* MnBi₂Te₄ (R3̄m, #166), 2D form, 1-layer-thick film: LDA ionization energy 4.85 eV
* Ni₃Sn (P6₃/mmc, #194), (0001) surface, 4.2 Å slab: WC (remark: doubtful: it includes the strain energy of another functional's geometry) surface energy 1.59 J/m²
* Mg₂InGa₃O₈ (R3̄m, #166): PBEsol (remark: doubtful: it includes the strain energy of another functional's geometry) energy of mixing from MgGa2O4 and MgIn2O4 in the Fd-3m structure 22.61 meV/atom
* LiLa₄CuO₈ (Cmmm, #65), neutral F interstitial, supercell of 28 atoms: LDA+U net spin moment of the cell 1 μB, largest spin moment on one atom 0.141 μB
* ScYO₃ (C2/m, #12): PBEsol shortest distance between two atoms 1.984 Å
* In₃P₂As (I4/mmm, #139): PET-MAD-S 1.6 (machine-learned potential) volume 21.5 Å³ per atom
* W3Mo5N8 (P3m1): PBEsol density of states within about 0.4 eV of the Fermi level 0.376 states/eV per atom
* MgSn₂GeO₄ (Pm, #6): LDA calculated widest gap near the Fermi level 1.034 eV, calculated gap between filled and empty levels 1.034 eV
* WN (P6₃mc, #186), (101̄0) surface, 7.5 Å slab: PBE work function 4.37 eV; vs measured: WN (phase not stated): work function 5 eV
* Bi₄PO₄Cl (C2/m, #12): PBE electron effective mass 0.20 electron masses
* SnBiSbS₄, 2D form: PBEsol (remark: doubtful) ionization energy 5.88 eV
* GeSi₃ (P2/m, #10), (100) surface, slab thickness 19.2 Å, H-passivated: PBE distance between the film's outermost nuclei other than H 16.78 Å, shortest distance between two atoms other than H 2.360 Å
* HgMgZn₂S₂Se₂ (Ima2, #46): MACE-MPA-0 (machine-learned potential) formation energy -0.72 eV per atom
* TaSiAs (P4/nmm, #129), Nb replacing Ta, 1-in-8 replacement: LDA density of states within about 0.4 eV of the Fermi level 0.248 states/eV per atom
* BeMgO₂ (P3m1, #156), (112̄0) surface, 6.1 Å slab: HSE06@PBE ionization energy 6.97 eV
* CdZn₅TeS₂Se₃ (Cm, #8): Stillinger-Weber (force field) volume 23.6 Å³ per atom
* HfTiO₄, thin (001)-oriented layer, ca. 7 Å thick, in the ordered crystal's own setting: HSE06 electron affinity 3.53 eV
* RbAu (Pm3̄m, #221): PET-MAD-S 1.6 (machine-learned potential) volume 33.7 Å³ per atom; vs measured: volume 34.64 Å³/atom (diffraction)
* TaS2, sheet: LDA work function 5.37 eV
* KLaPdO₃ (C2/m, #12), (100) surface, 13.0 Å slab: PBE0@PBE ionization energy 4.60 eV
* Zr₄S₄Te₃Se, 2D form: PBEsol (remark: doubtful) work function 4.97 eV
* Ag2BrCl (P4/mmm): PBE density 5.835 g/cm³, mean distance to the nearest neighbour 2.852 Å, mean distance from Cl to its 6 nearest neighbours 2.867 Å, mean distance from Br to its 6 nearest neighbours 2.867 Å
* AgCuGa2Se4 (I-4), neutral Cu vacancy, 32-atom cell, from the pure elements: SevenNet-0 (machine-learned potential) formation energy 0.23 eV
* MnZnS₂ (P4/mmm, #123): LDA lowest optical phonon at the zone centre (negative if imaginary) 75.67 cm⁻¹
* face-centered cubic In, substitutional Ga impurity, 1-in-27 replacement: LDA substitution energy 0.18 eV
* SnSi₅C₃Ge₃ (P3m1, #156): WC density of states within about 0.4 eV of the Fermi level 0.128 states/eV per atom
* CaF2-type NiSi₂, (110) surface, 5.7 Å slab: PBE density of states within about 0.2 eV of the Fermi level 0.509 states/eV per atom
* Bi₃SbSe₂Te₄, neutral Te vacancy (next to 1 Bi and 2 Sb) in a sheet, 20-atom supercell, elemental reference states: PBE+D3(BJ) (remark: doubtful: it includes the strain energy of another functional's geometry) formation energy 1.39 eV
* TaWMo₂ (Fm3̄m, #225), (110) surface, 6.7 Å slab: PBEsol mean distance to the nearest neighbour 2.682 Å, distance between the film's outermost nuclei 4.452 Å, shortest distance between two atoms 2.645 Å
* Ge₃SSeTe (P3m1, #156): PBEsol lattice constant a 3.953 Å, lattice constant c 9.845 Å
* K₂Mg₂SbAs (C2/c, #15), Se replacing As, 1-in-4 replacement: HSEsol calculated widest gap near the Fermi level 1.623 eV, calculated gap between filled and empty levels 0.000 eV
* Sn₄Ge₄SSe₅Te₂ (Pm, #6): rev-vdW-DF2 hole mass (harmonic mean over directions) 0.404 m_e